Formula  Symmetry  System  Theory  Remark  Volume per atom [Å^3/atom]  experiment
strontium peroxide (SrO2)  Pnma, no. 62  -  r²SCAN  -  17.4  SrO2 (I4/mmm): volume = 13.76 Å³/atom (diffraction)
intermetallic Ag3Rh3Ni6Al4  Cm, no. 8  -  r²SCAN  -  13.0  -
intermetallic LuCu4  I4/m, no. 87  -  BEEF-vdW  -  15.2  -
1T-NbSe2  P-3m1  -  HSE06+D3(BJ)  -  19.9  NbSe2 (P-6m2): volume = 21.56 Å³/atom (diffraction)
BeTl2PbTe4  Fmm2  -  r²SCAN  -  32.1  -
magnesium scandium tantalum oxide Mg2ScTaO6  R3, no. 146  -  HSE  -  11.0  -
copper tin arsenide CuSn2As3  Cc, no. 9  -  PET-OMAD-S (machine-learned potential)  -  25.3  -
CdPb4S3Se2  I4/mmm, no. 139  -1.2% uniaxial strain along [001]  r²SCAN  -  26.7  -
ZrPdSi  Pnma  +3% biaxial strain in the (001) plane  PET-MAD-S 1.6 (machine-learned potential)  -  17.1  -
intermetallic LiNbIrAl  P4/nmm, no. 129  -  optPBE-vdW  -  15.4  -
intermetallic Pd6CoAl2  Fmmm, no. 69  +2% biaxial strain in the (001) plane  PET-OMat-S (machine-learned potential)  -  14.7  -
Al4Se3S2  C2/m  -  r²SCAN  -  19.6  -
MnNiGe  P63/mmc  spins parallel  GGA-PBEsol  -  12.0  -
intermetallic Pt3Cu4  R3m, no. 160  -2% biaxial strain in the (0001) plane  GGA-PBEsol  -  12.9  -
Ga3In4P6Sb  R3m, no. 160  -  GGA-PBEsol  -  24.3  -
AgC2N3  Pnma  at 6 GPa  GGA-PBEsol  -  11.8  AgC2N3 (Pnma) at ambient pressure: volume = 14.53 Å³/atom (diffraction)
YScO4  Cm  -  GGA-PBEsol  -  11.6  -
C18H10Se2  P2_1/c, no. 14  -  HSE06+D3(BJ)  -  10.7  -
Be2Ge2P3Sb  C2, no. 5  -  PET-MAD-S 1.6 (machine-learned potential)  -  19.3  -
C2H8FN4O4P  Cc, no. 9  -1.6% uniaxial strain along [001]  HSE06+D3  -  9.1  unstrained C2H8FN4O4P (Cc): volume = 9.40 Å³/atom (120 K, diffraction)
barium manganese oxide BaMn4O7  P6_3/m, no. 176  -  GGA-PBEsol  not the ground state  12.8  -
Cu2GeS3  Cm  -  HSE  -  18.8  -
C6Si4TaW  P3m1, no. 156  -  SevenNet-0 (machine-learned potential)  -  11.4  -
scandium gold tin sulfide ScAuSnS4  Imma, no. 74  -  GGA-PBEsol  -  21.4  -
intermetallic TiMn2Fe5  I4/mmm, no. 139  +3% biaxial strain in the (001) plane  GGA-PBEsol  doubtful: it relaxed to a cell whose proportions differ from the given one's by over 8%  11.2  -
silver manganese indium telluride AgMnInTe3  Cm, no. 8  spins parallel  r²SCAN  -  33.3  -
pyrite-type palladium diselenide  -  at 15 GPa  GGA-PBEsol  -  17.3  PdSe2 (Pbca) at ambient pressure: volume = 21.20 Å³/atom (diffraction)
intermetallic TaTiWMo5  I4mm, no. 107  -  r²SCAN+SOC  -  15.9  -
gamma-zirconium monohydride  P4_2/mmc, no. 131  -0.8% biaxial strain in the (001) plane  PET-MAD-S 1.6 (machine-learned potential)  -  13.0  unstrained ZrH (P42/mmc): volume = 13.01 Å³/atom (diffraction)
neptunium silicide NpSi3  P4/mmm, no. 123  +2.4% biaxial strain in the (001) plane  GGA-PBEsol  -  16.1  -
sodium bismuth tin oxide NaBiSn2O6  P4/mmm, no. 123  -  r²SCAN+rVV10  -  13.0  -
Ge2HfO8Si  P-1, no. 2  P-1 order with 67% unlike pairs  GGA-PBEsol  -  9.8  -